Experiment gives unstrained MoSi2 (I4/mmm) a highest zone-centre phonon of 440 cm⁻¹ (Raman scattering). Within PET-OMat-S (machine-learned potential), β-MoSi2 ((0001) in-plane biaxial strain of +3%) (remark: without LO-TO splitting) is found to have a top optical phonon of 414 cm⁻¹.

Within PET-MAD-S 1.6 (machine-learned potential), NbNF (Cmmm, No. 65) (remark: without LO-TO splitting) is found to have a top optical phonon of 788 cm⁻¹.

Within PBE, TiSiC2 (P3m1) (at 12 GPa) (remark: without LO-TO splitting) is found to have a top optical phonon of 848 cm⁻¹.

ordered Sn0.25Si0.25Ge0.5O2 (P2/m, No. 10) (strained +3.38% in shear between [001] and [010]) was studied in PBE (remark: without LO-TO splitting), where its top optical phonon equals 815 cm⁻¹.